Calculated properties

Crystal  Space group  Case  Functional  Remark  Volume [Å³/atom]  experiment
V2MoAu  P4/mmm  -  HSE06 hybrid DFT  -  14.7  -
Zr4Nb3  I4/mmm  -  PET-OMat-S (machine-learned potential)  -  20.7  -
V4CuGa  Cmmm  -  r2SCAN meta-GGA  -  13.3  -
Ga2AlP3  P3m1  +2% biaxial strain in the (0001) plane  PBEsol+D3(BJ)  -  20.7  -
tetragonal SiS2  I-42d  -  DFT (PBEsol)  -  21.7  volume = 21.34 Å³/atom (diffraction)
ZnIn3PTeSe3  P1  -  r2SCAN meta-GGA  -  28.5  -
InAlP2  I-42d  biaxial ε_∥ = -1.5%, (001) plane  r2SCAN meta-GGA  -  22.6  -
IrAl7  Cmmm  -  HSE06 hybrid DFT  -  15.1  -
SnPtS4  P-3m1  at p = 2 GPa  r2SCAN+D3(BJ)  -  19.7  -
Ga2Al5P4Sb3  R3m  biaxial ε_∥ = +4.5%, (11-20) plane  r2SCAN+rVV10  -  25.4  -
Pb2Sn2S3Se  Cm  -  PET-OMAD-S (machine-learned potential)  -  25.3  -
Hf3Si2  P4/mbm  biaxial ε_∥ = +0.5%, (001) plane  HSE06 hybrid DFT  -  18.2  -
Ba2SrLa3Ca6  I4mm  -  SOGGA  -  42.5  -
Zr2CoNi  P21/m  at p = 8 GPa  EAM (force field)  doubtful: it relaxed to a cell whose proportions differ from the given one's by over 8%  15.1  -
Zn2PBr  I-42d  -  PET-OMat-S (machine-learned potential)  -  24.4  -
NiCuGa  Amm2  -  SevenNet-l3i5 (machine-learned potential)  -  14.4  -
In2Al4N5P  P3m1  -  BEEF-vdW  -  13.9  -
InGa6P7  R3m  at 6 GPa  DFT (PBEsol)  -  19.5  -
TiMo2  Cmcm  -  DFT (PBEsol)  -  15.3  -
GeS2  I-42d  biaxial ε_∥ = +3%, (001) plane  PET-OMat-S (machine-learned potential)  -  26.3  unstrained GeS2 (I-42d): volume = 22.88 Å³/atom (diffraction)
Sn3SeS5  R3  -1.5% uniaxial strain along [11-20]  HSE06+D3(BJ)  -  22.1  -
Rb2Ra2SO2  C2/m  -  DFT-LDA  -  30.0  -
RhGaS  Pmn21  -  HSE06 hybrid DFT  -  16.1  -
In7PSb6  I-4m2  -  DFT (PBEsol)  -  33.2  -